Mo4S5Se3 (P3m1), +1% biaxial strain in the (0001) plane
functional: GFN1-xTB (tight binding)
remark: doubtful: it relaxed to a cell whose proportions differ from the given one's by over 8%
hole effective mass (harmonic mean over directions): 1.607 m_e
strain-induced change in total energy: 2.017 meV per atom
half-trace of the in-plane stress tensor (compression negative): 1.699 GPa

W3MoSe6Te2 (Pmm2), +2% [001] uniaxial strain
functional: DFT (PBEsol)
remark: doubtful
hole effective mass (harmonic mean over directions): 0.971 m_e

Li4BaN2 (I41/amd), +1% biaxial strain in the (110) plane, other dimensions held
functional: PBE+D3(BJ)
remark: doubtful
hole effective mass (harmonic mean over directions): 2.086 m_e

PbI2 (lead(II) iodide), atomically thin sheet
functional: DFT (r2SCAN)
hole effective mass (harmonic mean over directions): 1.268 m_e
average in-plane Young's modulus Y_2D: 14.40 N/m

MgCaZnO3 (P3m1)
functional: DFT (PBE)
remark: doubtful
hole effective mass (harmonic mean over directions): 1.004 m_e

B3Al3P5As (Pmm2)
functional: DFT (PBE)
hole effective mass (harmonic mean over directions): 0.307 m_e

beta-NaFeO2-type zinc germanium nitride, (001) biaxial strain, ε = +1%
functional: DFT (PBE)
hole effective mass (harmonic mean over directions): 0.419 m_e
strain-induced change in total energy: 2.511 meV per atom
half-trace of the in-plane stress tensor (compression negative): 3.533 GPa

Ba3HfTi2O9 (P4mm), -2% uniaxial strain along [001]
functional: DFT (PBE)
remark: doubtful
hole effective mass (harmonic mean over directions): 1.309 m_e

Si5Ge3 (P-43m)
functional: GFN1-xTB (tight binding)
remark: doubtful: the gap is so narrow that the bands may be inverted
hole effective mass (harmonic mean over directions): 0.244 m_e

3R-molybdenum disulphide, (0001) biaxial strain, ε = +1%
functional: DFT (PBE)
hole effective mass (harmonic mean over directions): 0.633 m_e
experiment: unstrained MoS2 (2H, P63/mmc): hole mass = 0.8 m_e (in the basal plane, 20 K, ARPES)

NaSbBr4, atomically thin sheet
functional: DFT-LDA
remark: doubtful
hole effective mass (harmonic mean over directions): 1.964 m_e

Ta2O5 (tantala) (Pmmn), under uniaxial strain of -2.25% in the [010] direction, other dimensions fixed
functional: DFT (r2SCAN)
hole effective mass (harmonic mean over directions): 2.175 m_e
strain-induced change in total energy: 8.256 meV per atom
uniaxial normal stress (compression negative): -8.577 GPa